Computed values

α-ThSi2-type lanthanum disilicide by PBE+D3 => unit-cell parameter a 4.262 Å, lattice constant c 13.804 Å; vs experiment: a = 4.27, c = 13.74 Å (ThSi2 type)
eskolaite (chromia) by HSEsol => highest Γ-point phonon frequency including LO-TO splitting 769 cm⁻¹
tetragonal triuranium silicide (U3Si) in I4/mcm by DFT (PBEsol) => V/N 18.4 A^3/atom; vs experiment: volume = 19.77 Å³/atom (diffraction)
SiB6 in Pm-3m by optB88-vdW => formation energy from the elements 0.43 eV/atom; vs experiment: SiB6 (phase not stated): formation enthalpy = -122 kJ/mol
InBr3 in C2/m by DFT (PBEsol) => calculated minimum direct energy gap 2.73 eV
tetragonal AuSrSi3 in I4mm by DFT (PBEsol) => unit-cell parameter a 4.391 Å, lattice constant c 9.861 Å; vs experiment: a = 4.409, c = 9.947 Å
manganese aluminate spinel in Fd-3m by AM05 => polycrystalline shear modulus G 76.1 GPa, isotropic Young's modulus 201 GPa, orientation-averaged Poisson's ratio 0.321, elastic constant C11 265 GPa, elastic constant C12 149 GPa, elastic constant C13 149 GPa; vs experiment: shear modulus = 88.7 GPa (single crystal, Brillouin scattering), C11 = 271.3 GPa (single crystal, Brillouin scattering), C12 = 164.8 GPa (single crystal, Brillouin scattering)
BaPd(IO3)4 in P1, on the r2SCAN structure by G0W0@HSE06 => calculated minimum direct energy gap 4.96 eV; vs experiment: band gap = 1.97 eV (UV-vis diffuse reflectance)
B2 HfCo in Pm-3m by r²SCAN+rVV10 => formation energy from the elements -0.42 eV/atom; vs experiment: formation enthalpy = -85.6 kJ/mol (298 K, direct synthesis calorimetry)
chalcopyrite silver gallium sulfide by DFT-LDA => elastic constant C33 95.2 GPa, elastic constant C44 29.8 GPa, elastic constant C66 39.1 GPa; vs experiment: C33 = 75.8 GPa (chalcopyrite, Brillouin scattering), C44 = 24.1 GPa (tetragonal, single crystal, 298 K), C66 = 30.8 GPa (chalcopyrite, Brillouin scattering)
bunsenite (nickel oxide), structure optimized with r2SCAN+U by B3LYP => calculated minimum direct energy gap 4.82 eV; vs experiment: NiO (R-3m): band gap = 3.86 eV (powder, diffuse reflectance)
chalcopyrite silver aluminum telluride by vdW-DF-cx => unit-cell parameter a 6.324 Å, lattice constant c 12.095 Å; vs experiment: a = 6.29, c = 11.83 Å (experiment)
LaOs2 in P63/mmc by revPBE => unit-cell parameter a 5.399 Å, lattice constant c 9.321 Å; vs experiment: a = 5.419, c = 9.083 Å (MgZn2 type (C14))
hexagonal barium manganite (BaMnO3) in P63mc, structure optimized with r2SCAN+U by r²SCAN+U with independent particles and r²SCAN+U's gap, at 589 nm => n 2.47, Δn 0.387
monoclinic Tl2TeI6 in P21/c by HSE06 hybrid DFT => calculated bandgap energy 2.24 eV; vs experiment: optical gap = 1.47 eV (optical)
cubic BST50 (BaSrTi2O6) in Fm-3m by rev-vdW-DF2 => formation energy from the elements -3.35 eV/atom
cubic zirconia by BEEF-vdW => V/N 11.3 A^3/atom; vs experiment: volume = 10.99 Å³/atom (diffraction)
marcasite-type FeSe2 in Pnnm by DFT-LDA => P-wave velocity 6.21 km/s, transverse acoustic velocity 3.79 km/s, Debye temp. 496 K; vs experiment: Debye temperature = 366 K (calorimetric, near 0 K, from T^3 law)
monazite-type lead chromate by DFT-LDA => V/N 13.7 A^3/atom; vs experiment: volume = 14.67 Å³/atom (diffraction)
orthorhombic lanthanum tritelluride (LaTe3) in Cmcm by r²SCAN+D3 => formation energy from the elements -1.26 eV/atom
NdGaO3 in Pnma by DFT (PBE) (remark: the highest of several in any direction) => ω_LO(Γ) 597 cm⁻¹
cubic SnZrNi2 in Fm-3m by r²SCAN+rVV10 => cohesive energy 5.34 eV/atom
wurtzite cadmium sulfide by r²SCAN+rVV10 (remark: without LO-TO splitting) => highest Γ-point phonon frequency 300 cm⁻¹; vs experiment: CdS (F-43m): highest zone-centre phonon = 246 cm⁻¹ (film, 4.1 nm, 100 K, in situ resonant Raman)
rock-salt lead sulfide by DFT (PBE) => calculated minimum direct energy gap 0.50 eV; vs experiment: smallest direct gap = 0.41 eV (rocksalt, 300 K)